DFT results

PbMgSSe (R3m)
functional: OFR2
calculated bandgap: 0.87 eV

NaInW2O8 (P-3m1)
functional: GW (G0W0 from r²SCAN)
calculated bandgap: 6.72 eV

BaSr5SSe3Te2 (Cm)
functional: DFT-PBEsol
calculated bandgap: 1.64 eV

antiperovskite Ca3SnO, +1.5% equibiaxial strain in (111), other strain components zero
functional: B1WC
calculated bandgap: 0.62 eV

rock-salt GaTe (Fm-3m)
functional: HISS+SOC
calculated bandgap: 0.00 eV
lab value: GaTe (layered, C2/m): band gap = 1.8 eV (0 K)

K2Ba2GaBO6 (Cm)
functional: evGW@r²SCAN
calculated bandgap: 5.42 eV

AcSCl (F-43m), +0.5% biaxial strain in the (111) plane
functional: DFT-PBEsol
calculated bandgap: 3.60 eV

CaNiC2 (Amm2)
functional: rev-vdW-DF2
calculated bandgap: 0.00 eV

Al6PAs5 (P-4m2), at 4 GPa
functional: PBEsol+D3
calculated bandgap: 1.16 eV

MgIrP (P-6m2)
functional: DFT (LDA)
calculated bandgap: 0.00 eV

RbAsCl3F (P1)
functional: DFT-PBEsol
calculated bandgap: 3.54 eV

Rb2KAu3Bi2 (R-3m), at p = 2 GPa
functional: DFT-r2SCAN
calculated bandgap: 1.06 eV

TaNiSi (P-6m2)
functional: PBEsol+DMFT
calculated bandgap: 0.00 eV

ZnV2O6 (C2)
functional: B3LYP
remark: doubtful: a label or description may not fit the structure that was computed
calculated bandgap: 4.38 eV
lab value: ZnV2O6 (C2/m): band gap = 2.09 eV (powder, diffuse reflectance)

half-Heusler NbFeBi (F-43m)
functional: DFT-PBEsol
calculated bandgap: 0.60 eV

Ca2HgPb (Fm-3m), same cell size and shape as Ca2HgGe
functional: TPSS
calculated bandgap: 0.00 eV

ordered GaP0.8Sb0.2 (I-4m2), same cell size and shape as In5P4Sb
functional: DFT-HSE06
calculated bandgap: 0.00 eV

Ag2TiSe3 (Imm2)
functional: DFT-r2SCAN
calculated bandgap: 1.01 eV

AgCuGa2Se4 (I-42m)
functional: DFT-HSE06
calculated bandgap: 0.85 eV

ZnGa3Si4 (Imm2), same cell size and shape as ZnGa3Al4
functional: HSEsol
calculated bandgap: 0.00 eV

CuPt2NiAl4 (Cmmm)
functional: HISS+SOC
calculated bandgap: 0.00 eV

YHf2 (R-3m)
functional: optPBE-vdW
calculated bandgap: 0.00 eV

Ti2GaP (Cmcm), same cell size and shape as Zr2GaP
functional: r²SCAN+SOC
calculated bandgap: 0.00 eV

CaCdSi (F-43m), same cell size and shape as CaMgSi
functional: DFT-PBEsol
calculated bandgap: 0.58 eV